| compound | symmetry | case | experiment | functional | volume [A^3/atom] |
|---|---|---|---|---|---|
| Zn4SeS2Te | Cm | - | - | GGA-PBEsol | 22.1 |
| Sn₅AlFe₄Mn₂ | Immm | - | - | r2SCAN meta-GGA | 18.0 |
| BiScO₂I₂ | P4mm | - | - | r²SCAN+D3(BJ) | 22.7 |
| cubic Laves phase Co₂Nb | - | +3% [111] uniaxial strain | unstrained Co2Nb (Fd-3m): volume 12.95 Å³/atom (diffraction) | r²SCAN-L | 12.7 |
| wolframite-type scandium niobate | - | -2% [001] uniaxial strain | - | HSE06 hybrid DFT | 11.5 |
| NaLi2O9 | Imm2 | - | - | HSE06 hybrid DFT | 10.6 |
| K2Li2SeTe | P4mm | +1.2% uniaxial strain along [110] | - | DFT-LDA | 25.1 |
| Ni₂PdVGe₂ | P4mm | 5 GPa | - | PET-OMAD-S (machine-learned potential) | 12.8 |
| Mg₂STe | R3m | +1.5% isotropic strain within the (0001) plane | - | GGA-PBEsol | 28.0 |
| In₂YNaCl₆ | R3 | - | - | GGA-PBEsol | 28.9 |
| copper(I) iodide | C2/m | - | CuI (F-43m): volume 29.08 Å³/atom (diffraction) | PET-OMAD-S+D3(BJ) (machine-learned potential) | 26.3 |
| Ga₄AsPSb₂ | I4̄ | +0.5% [100] uniaxial strain | - | r2SCAN meta-GGA | 24.9 |
| B₂PAs | P4̄m2 | 4 GPa | - | SOGGA11 | 12.2 |
| stannite-type HgCu₂GeS₄ | - | -1% isotropic strain within the (110) plane | unstrained HgCu2GeS4 (I-42m): volume 19.84 Å³/atom (diffraction) | PET-OMAD-S (machine-learned potential) | 19.2 |
| Al₃Ti₆CN₂ | C2/m | - | - | PET-OMAD-S (machine-learned potential) | 13.2 |
| Ag₂ScYS₄ | Cmm2 | - | - | DFT-LDA | 19.1 |
| Sn | P-62m | - | Sn (I41/amd): volume 27.06 Å³/atom (298 K, diffraction) | r2SCAN meta-GGA | 27.0 |
| Au₂BeSiSe₄ | I4̄2m | - | - | r2SCAN meta-GGA | 22.2 |
| Ga₃Os | P4₂/mnm | 6 GPa | - | GGA-PBEsol | 17.0 |
| B₃PAsSb | P3m1 | - | - | sX-LDA | 13.8 |
| AlGa₃PSb₃ | Amm2 | - | - | r2SCAN meta-GGA | 26.8 |
| RhIr₂V | P4/mmm | - | - | BEEF-vdW | 14.1 |
| V₂DyO₆ | P3̄1m | - | - | CHGNet 0.3.0 (machine-learned potential) | 11.9 |
| AlB₂N₃ | I4̄m2 | 12 GPa | - | PET-MAD-S 1.6 (machine-learned potential) | 7.0 |